Computed values

| formula | method | remark | theoretical lowest direct band-gap energy E_dir [eV] | measured |
|---|---|---|---|---|
| WZ InAs | rSCAN | doubtful: the gap is so narrow that the bands may be crossed or inverted | 0.119 | InAs (wurtzite, P63mc): band gap = 0.48 eV (nanostructure, 10 K, polarized photocurrent spectroscopy) |